According to r²SCAN, Li2CuTaSe4 (P-42m) has a computed band-gap energy of 2.14 eV.
According to r2SCAN+U, Zn2NiSeO6 (C2/c) has a computed band-gap energy of 1.37 eV.
According to r2SCAN+U, CuRhO2 (P6_3/mmc, no. 194) has a computed band-gap energy of 1.17 eV. When CuRhO2 (R-3m) is measured, the optical gap is 1.9 eV (roughly, at an unstated temperature, by diffuse reflectance, on a powder).
At the HSE06 level, zinc-blende Sn0.5Si0.5 shows a computed band-gap energy of 1.06 eV.
At the HSE06+D3 level, Cs2Pt (P6_3/mmc, no. 194) shows a computed band-gap energy of 1.86 eV.
At the r2SCANh level, 3R-CuAlO2 shows a computed band-gap energy of 3.17 eV.
According to HSEsol, Tc2GaAlGeSi (P4mm, no. 99) has a computed band-gap energy of 1.16 eV.
At the r2SCANh level, K2NaLaTc2O10 (P-4m2, no. 115) shows a computed band-gap energy of 2.54 eV.
At the HSE06 level, Sm3IrO7 (P2_12_12_1, no. 19) (remark: 4f levels left out) shows a computed band-gap energy of 1.68 eV.
At the HSE06 level, Cs4PrDy2BiS8 (C2/m) (remark: 4f levels left out) shows a computed band-gap energy of 2.89 eV.
According to r²SCAN, Ni3Be2Zn (P-3m1, no. 164) has a computed band-gap energy of 0.00 eV.
At the r2SCAN0 level, Cs4Al2O4(O2) (C2/m, no. 12) shows a computed band-gap energy of 3.91 eV.
According to HSE06, KHg2NbMo2Te3Se3 (P31m, no. 157) has a computed band-gap energy of 1.00 eV.
According to HSE06, Mg3InP3 (R3m) has a computed band-gap energy of 1.85 eV.
At the r²SCAN level, Ca3Ta2Nb4O12 (Pmc2_1, no. 26) shows a computed band-gap energy of 0.00 eV.
According to r²SCAN, NbOsSb (F-43m, no. 216) has a computed band-gap energy of 0.48 eV.